SrGa3Al9O19 (space group P63/mmc) was studied in r2SCAN, where its closest Ga–O contact distance equals 1.81 Å, its closest Al–O contact distance equals 1.82 Å and its closest Sr–O contact distance equals 2.76 Å.
TlMnAsI6 (space group P312) was studied in r²SCAN+U+rVV10, where its basal-plane hole effective mass equals 1.4 m_0 and its effective hole mass along the crystallographic c axis equals 0.76 m_0.
Within r²SCAN + SOC, C3H6O2 (space group P21/c, no. 14) is found to have a valence-band spin splitting Δ_v of 0.00 meV, an α (VB spin splitting) of 0.00 eV Å, a spin splitting of the conduction band of 0.00 meV and a spin-splitting parameter α of the conduction band of 0.00 eV Å.
GaAl3O6 (space group P-1, no. 2) was studied in GW (G0W0@r²SCAN), where its calculated bandgap energy equals 7.05 eV. Experiment gives GaAl3O6 (alloy, R-3c) a band gap of 7.88 eV (film, XPS energy-loss onset).
Within r2SCAN, Zr4FeN2 (space group Cmcm) (remark: metallic, and in good metals electrons carry most of the heat) is found to have a K/μ of 1.60, a longitudinal wave velocity of 6.74 km/s, a S-wave velocity V_S of 3.93 km/s, an average acoustic velocity of 4.36 km/s, a T_Debye of 525 K and a κ_L,min of 1.3 W/m·K.
C4H16I4N2O2Sn (space group P21/c, no. 14) was studied in r²SCAN+rVV10 shifted to the HSE06 gap, where its refractive index in the long-wavelength limit equals 2.21, its high-frequency relative permittivity equals 4.88, its refractive index at 589 nm equals 2.39, its static electronic birefringence equals 0.212, its Δn(589 nm) equals 0.283 and its direct absorption onset at α = 1 μm⁻¹ equals 1.58 eV.
Ni3Cu (space group P63/mmc, no. 194) was studied in r2SCAN, where its intensity reflection coefficient at 450 nm equals 62 %, its intensity reflection coefficient at 550 nm equals 68 %, its intensity reflection coefficient at 633 nm equals 68 % and its intensity reflection coefficient at 650 nm equals 68 %.
SrNb8O14 (space group Pbam) was studied in r2SCAN, where its n(Nb 4d) per atom summed over filled states equals 3.1, its Nb 4d-band center vs. VBM (occupied states) equals -3.65 eV, its n(O 2p) per atom summed over filled states equals 4.9 and its O 2p-band center vs. VBM (occupied states) equals -5.04 eV.
CaNbAl11 (space group C2/m, no. 12) was studied in r2SCAN, where its CIE L* equals 87, its a* value equals 0.00, its colour coordinate b* equals 1 and its chroma C* equals 1.
Sc3TiNb3N8 (space group R-3m) was studied in HSE06, where its calculated bandgap energy equals 0.00 eV.
Within r²SCAN+U, CoTi4(PO4)6 (space group R-3, no. 148) is found to have a Bader partial charge averaged over Co sites of 1.51 e, a Bader partial charge averaged over Ti sites of 2.51 e, a Bader partial charge averaged over P sites of 3.91 e and a Bader partial charge averaged over O sites of -1.46 e.
Rb2MoOF5 (space group I4mm, no. 107) was studied in r²SCAN+U, where its basal-plane hole effective mass equals 12 m_0.